Computed values

Formula; Space group; Case; Method; Remark; Result; experiment
bixbyite In₂O₃; Ia3̄, no. 206; (001) biaxial strain, ε∥ = +2.4%, ε⊥ = 0; HSE06; -; calculated direct gap Eg,dir 2.302 eV; unstrained In2O3 (cubic bixbyite, Ia-3): band gap 2.7 eV (single crystal, photoemission)
Zr₆RuAlC₄; P6̄m2, no. 187; -; PBEsol; -; ρ(300 K) 48.3 micro-ohm cm; -
RbKNa₄H₆; C2/m, no. 12; -; r2SCAN+D4; -; "highest Γ-point phonon frequency of the simulation cell 947.4 cm⁻¹; mixing energy relative to KNa₂H₃ and RbNa₂H₃ in the Immm structure 1.705 meV atom⁻¹"; -
TaTiC; Cm; on the lattice of TaVC; r2SCAN; -; "mean nearest-neighbour distance 2.077 Å; average of the 3 shortest interatomic distances from the Ti site 2.086 Å"; -
ordered RbAuSe₀.₂₅S₀.₇₅; Imm2, no. 44; -; PBEsol; -; "average ε∞ 4.686; n_avg (long-wavelength limit, mean over directions) 2.165"; -
AlO; Immm, no. 71; lattice fixed to that of GaO; PBEsol; -; calculated band-gap energy 2.29 eV; -
TiVC; Pmn2₁, no. 31; -; WC; -; density of states within about 0.2 eV of the Fermi energy 0.549 states/eV per atom; -
Ba2BiTaO6; C2/m; -1% uniaxial strain along [001]; GLLB-SC; -; calculated band-gap energy 4.33 eV; Ba2BiTaO6 (R-3): band gap 3.2 eV (film, 40 nm, optical absorption)
Cu₂CdPbS₄; I4̄2m, no. 121; -; HSE06; -; heat of formation -0.41 eV/atom; -
HfV₂O; Cmmm, no. 65; -; r2SCAN; -; heat of formation -1.17 eV/atom; -
LaBrClI; Pm, no. 6; [100]–[010] shear strain: +2.25%; HSE06; without LO-TO splitting; highest-frequency Γ mode without LO–TO splitting 208 cm⁻¹; -
ordered Mg₀.₅Cd₀.₅Y; P4mm, no. 99; -; PBEsol; -; "lowest optical-branch frequency at the BZ center (negative for an imaginary mode) 85.25 cm⁻¹; ρph(300 K) in the ab plane 35.40 micro-ohm cm; e-ph resistivity at 300 K (I ∥ c) 58.85 micro-ohm cm; electron-phonon interaction constant lambda 0.589; electron MFP at 300 K 3.692 nm"; -